DFT results

HSE06 run on Mg7SiN6 (Ibam) finished: E_f = -0.84 eV atom⁻¹
HSE06, of the electrons alone, at long wavelengths run on BaSm5Al3Si9ON20 (No. 1) finished: linear birefringence = 0.023, refractive index (RI) = 2.174
r2SCAN run on SrZn2Ge2 (No. 139), (103) surface plane finished: workfunction = 3.85 eV
r2SCAN run on Mn3Si (No. 82) finished: shear elastic modulus = 69 GPa, elastic modulus = 162 GPa
strained cells' stresses (r2SCAN+rVV10) run on ZnBe2S3 (No. 43) finished: longitudinal elastic constant cl (input to AMSET) = 166 GPa
r2SCAN run on AcCuOS (No. 129) finished: average volume per atom = 18.2 Å^3/atom
r2SCAN run on CdAu2GeS4 (No. 33) finished: shear elastic modulus = 11 GPa, elastic modulus = 28 GPa
r2SCAN+rVV10 run on scheelite-type NaYMo2O8 (No. 82), (112) surface plane finished: E_surf = 0.78 J/m2
perturbation theory (r2SCAN) run on Cu2InGaSeS3 (P1) finished: ε∞ (AMSET input) = 8.4
phonons alone in r2SCAN, at 300 K run on Sc5Ge4 (No. 64) finished: r2SCAN electron mean free path at 300 K = 5.9 nm
r2SCAN+rVV10 run on NaMnCl4 (C2/c) (remark: without scattering by spins) finished: phononic thermal conductivity κph parallel to the crystallographic a axis at 300 K from the BTE at the r2SCAN level = 1.10 W m⁻¹ K⁻¹, κ_lat,b (300 K, BTE, r2SCAN) = 1.76 W m⁻¹ K⁻¹, lattice thermal conductivity along [001] at 300 K obtained by solving the BTE with r2SCAN force constants = 0.52 W m⁻¹ K⁻¹, mean κ_lat at 300 K with no phonon–isotope scattering (r2SCAN phonon BTE) = 1.31 W m⁻¹ K⁻¹, highest directional κL at 300 K (r2SCAN+vdW) = 1.8 W m⁻¹ K⁻¹
r2SCAN with the gap of G0W0 from r2SCAN, with independent particles run on fluorite CdF2 (No. 225), gap: G0W0, wavelength: 193, period: 100, width: 30, height: 150 finished: index of refraction of the film at 193 nm = 1.67, thin-film extinction coefficient (k) at λ = 193 nm = 0.00
HSE06 run on barium tetragermanate-type BaSi4O9 (No. 150) finished: average volume per atom = 11.8 Å^3/atom
HSE06 run on AgGaOS (P21/c) finished: average volume per atom = 18.8 Å^3/atom
r2SCAN+rVV10 run on AgIn5Se8 (P-42m) finished: average volume per atom = 28.3 Å^3/atom [observed: volume = 27.86 Å³/atom (diffraction)]
Meep, on PBEsol run on Hf2CSb (P63/mmc), gap: HSE06 finished: best focus (BF) difference between two pitches on the photomask = 7.4 nm, contrast for dense lines and spaces on the mask = 94.3 %